Simulation summary

IrInSb (space group F-43m) / r²SCAN / V/N: 22 Å3/atom
Cr3Si-type Nb$_3$Pt / r²SCAN / V/N: 17 Å3/atom [experiment: volume 16.96 Å³/atom (diffraction)]
Sr$_2$MgCu$_4$Zn$_3$ (space group P-4m2) / r²SCAN / V/N: 19 Å3/atom
Ba4HfP4 (space group P-43n) / r2SCAN+rVV10 / V/N: 33 Å3/atom
Y$_2$Te$_3$ (space group C2/m) / r2SCAN+rVV10 / V/N: 35 Å3/atom
Y$_{12}$Co$_6$Ga (space group Im-3) / r²SCAN / V/N: 24 Å3/atom
K$_3$Li$_2$F$_6$ (space group Fmmm) / r²SCAN / V/N: 14 Å3/atom
AgSb$_3$ (space group R-3m) / r2SCAN+rVV10 / V/N: 26 Å3/atom
Ti$_2$FeGa (space group P4/mmm) / r²SCAN / V/N: 15 Å3/atom
LaCoGe (space group Pnma) / r²SCAN / V/N: 20 Å3/atom [experiment: LaCoGe (P4/nmm): volume 20.60 Å³/atom (diffraction)]
Sr$_2$ErBiO$_6$ (space group P2$_1$/c) / r²SCAN / V/N: 15 Å3/atom
Cd$_2$Br$_3$F (space group C2/m) / r2SCAN+rVV10 / V/N: 28 Å3/atom
Ag$_7$Te$_2$Se$_2$ (space group Cm) / r²SCAN / V/N: 24 Å3/atom
ScCu$_2$Ga (space group P6$_3$/mmc) / r²SCAN / V/N: 15 Å3/atom [experiment: ScCu2Ga (Fm-3m): volume 14.59 Å³/atom (diffraction)]
Ni4AlSi3 (space group R3) / r²SCAN / V/N: 11 Å3/atom
HfCo$_6$Ge$_6$ (space group P6/mmm) / r²SCAN / V/N: 13 Å3/atom
Pd5AgAu12 (space group C2/m) / r²SCAN / V/N: 17 Å3/atom
BaAg2ZrS4 (space group I222) / r2SCAN+rVV10 / V/N: 25 Å3/atom
Nb$_5$Pd$_2$ (space group I4/mmm) / r²SCAN / V/N: 17 Å3/atom
Na$_2$PuHf$_2$Se$_6$ (space group C2/m) / r2SCAN+rVV10 / V/N: 25 Å3/atom
Ba$_2$Ag$_5$Al$_3$ (space group Ibam) / r²SCAN / V/N: 24 Å3/atom
LiMnCrTi$_3$(PO$_4$)$_6$ (space group R3) / r2SCAN+U / V/N: 12 Å3/atom
WRu$_4$Ga$_3$ (space group R-3m) / r²SCAN / V/N: 14 Å3/atom
BaCaAu$_4$In$_2$ (space group R-3m) / r²SCAN / V/N: 25 Å3/atom